Computed values

Mg2Ge5ZnO8 (space group P4mm, #99)
functional: TASK
median optical excitation energy: 6.857 eV

Ge3Si2C (space group Cm, #8), (001) plane strained biaxially by -1%
functional: r2SCAN
largest C–ligand distance in the first coordination shell: 2.040 angstrom
εzz (z normal to the (001) plane): 0.567 %

FeIrAs (space group P-62m, #189)
functional: LDA
total magnetic moment per atom: 0.72 μB per atom

Sr2ZrTaO6 (space group Fm-3m), -1.5% uniaxial strain along [110], other dimensions held
functional: r2SCAN
DOS near EF (about ±0.2 eV): 0.193 states/eV per atom
E(ε) − E(0): 2.837 meV per atom
uniaxial stress (tension positive): -4.504 GPa

KBi2 (space group Fd-3m, #227)
functional: MACE-MPA-0 (machine-learned potential)
longitudinal acoustic velocity (polycrystalline average): 2.314 km/s
polycrystalline transverse sound velocity: 1.097 km/s
Debye temperature from elastic wave velocities: 110.5 K
measured: Debye temperature 123.4 K (single crystal, calorimetric, low-temperature specific heat)

Co2Ag2Ir3 (space group Cm, #8), +1.6% equibiaxial strain in (001), other strain components zero
functional: HISS
total magnetic moment per atom: 0.88 μB per atom

CaY2O4 (space group Fd-3m, #227)
functional: PBEsol
bulk modulus B0: 120 GPa

Cd3Hg3SSe5 (space group P3m1)
functional: PET-OMat-S+D3(BJ) (machine-learned potential)
bulk modulus B0: 49 GPa

rhombohedral lanthanum gallium oxide (space group R-3c, #167)
functional: r2SCAN
volume: 11.8 Å3/atom
measured: volume 11.91 Å³/atom (diffraction)

MgNi4Zn3 (space group P4/mmm)
functional: PBEsol
remark: without LO-TO splitting
highest optical phonon frequency at Γ: 337 1/cm

CoNiCu (space group I4mm, #107)
functional: EAM (force field)
minimum optical phonon frequency ω_min at the Γ point (imaginary modes negative): 165.9 1/cm

V2FeCu5 (space group P-4m2, #115)
functional: PBEsol
spin polarization near EF: 5.88 %
largest single-site spin moment (m_max): 1.521 μB

boron antimonide (space group P42/mnm, #136), sheared by +2.4% between the [110] and [001] axes
functional: PBEsol
directionally averaged hole effective mass (harmonic mean): 0.292 m_0
E(ε) − E(0): 2.410 meV per atom
shearing stress (τ): 1.745 GPa

WIr2Co (space group I4/mmm, #139), spiral magnetic structure, 90° turn angle
functional: PBEsol
⟨dNN⟩: 2.667 angstrom

SrFeHgGa2 (space group P4/mmm, #123)
functional: r2SCAN
remark: not the ground state; doubtful
reflectance R at λ = 589 nm: 49.45 %
real refractive index (589 nm): 4.478
extinction coefficient κ (λ = 589 nm): 2.329
real refractive index (193 nm): 1.048
extinction coefficient κ (λ = 193 nm): 1.977

Os2O2BrCl3 (space group C2, #5)
functional: rev-vdW-DF2
theoretical Eg: 0.00 eV